First-principles data

KLaZr2O6 (C2/m)
functional: SevenNet-l3i5+D3(BJ) (machine-learned potential)
volume: 19 Å³ per atom

potassium tantalum oxide (Pm3̄m)
functional: SCAN+rVV10
volume: 13 Å³ per atom
measured: volume = 12.69 Å³/atom (298 K, diffraction)